(NH4)2C4O6N8·2H2O (P-1): theory against experiment

Volume. Measurements give 9.45 Å³/atom (173 K, diffraction). Calculations give 9.02 Å³/atom with r2SCAN+rVV10.